Computed values

orthorhombic InS [Pnnm], start: r²SCAN by G₀W₀@r2SCAN -> minimum over k of E_c(k) − E_v(k) in r2SCAN-based G0W0 2.81 eV, difference between the direct and fundamental band gaps (G0W0 from r2SCAN) 0.10 eV [observed: smallest direct gap 2.58 eV (orthorhombic, single crystal, 10 K, optical absorption)]
monoclinic C4O2S4 [P21/c], start: r²SCAN by G₀W₀@r2SCAN -> minimum over k of E_c(k) − E_v(k) in r2SCAN-based G0W0 4.57 eV, difference between the direct and fundamental band gaps (G0W0 from r2SCAN) 0.02 eV
rhombohedral CsCd(NO2)3 [R3], start: r²SCAN by G₀W₀@r2SCAN -> minimum over k of E_c(k) − E_v(k) in r2SCAN-based G0W0 5.68 eV, difference between the direct and fundamental band gaps (G0W0 from r2SCAN) 0.02 eV
monoclinic HfCl4 [P2/c], start: r²SCAN by G₀W₀@r2SCAN -> minimum over k of E_c(k) − E_v(k) in r2SCAN-based G0W0 7.00 eV, difference between the direct and fundamental band gaps (G0W0 from r2SCAN) 0.03 eV
beta-Ge3N4 [P63/m], start: r²SCAN by G₀W₀@r2SCAN -> minimum over k of E_c(k) − E_v(k) in r2SCAN-based G0W0 4.13 eV, difference between the direct and fundamental band gaps (G0W0 from r2SCAN) 0.00 eV
monoclinic Cd2Si2AsP3 [C2], start: r²SCAN by G₀W₀@r2SCAN -> minimum over k of E_c(k) − E_v(k) in r2SCAN-based G0W0 2.03 eV, difference between the direct and fundamental band gaps (G0W0 from r2SCAN) 0.00 eV
tetragonal Ba2HfS4 [I4/mmm], start: r²SCAN by G₀W₀@r2SCAN -> minimum over k of E_c(k) − E_v(k) in r2SCAN-based G0W0 2.28 eV, difference between the direct and fundamental band gaps (G0W0 from r2SCAN) 0.21 eV
orthorhombic Ge2SeS [Pmc21], start: r²SCAN by G₀W₀@r2SCAN -> minimum over k of E_c(k) − E_v(k) in r2SCAN-based G0W0 1.73 eV, difference between the direct and fundamental band gaps (G0W0 from r2SCAN) 0.02 eV [observed: Ge2SeS (alloy, Pnma): smallest direct gap 1.38 eV (polarised absorption and photoreflectance)]
4H-SiC, start: r²SCAN by G₀W₀@r2SCAN -> minimum over k of E_c(k) − E_v(k) in r2SCAN-based G0W0 4.71 eV, difference between the direct and fundamental band gaps (G0W0 from r2SCAN) 1.24 eV [observed: SiC (cubic, F-43m): smallest direct gap 6.0 eV (300 K)]
CaIn2O4 [Fd-3m], start: r²SCAN by G₀W₀@r2SCAN -> minimum over k of E_c(k) − E_v(k) in r2SCAN-based G0W0 4.10 eV, difference between the direct and fundamental band gaps (G0W0 from r2SCAN) 0.00 eV [observed: CaIn2O4 (orthorhombic, Pnma): band gap 3.88 eV (powder, diffuse reflectance)]
rhombohedral B6P [R-3m], start: r²SCAN by G₀W₀@r2SCAN -> minimum over k of E_c(k) − E_v(k) in r2SCAN-based G0W0 3.63 eV, difference between the direct and fundamental band gaps (G0W0 from r2SCAN) 0.27 eV
layered perovskite Sr2TiO4, start: r²SCAN by G₀W₀@r2SCAN -> minimum over k of E_c(k) − E_v(k) in r2SCAN-based G0W0 4.30 eV, difference between the direct and fundamental band gaps (G0W0 from r2SCAN) 0.29 eV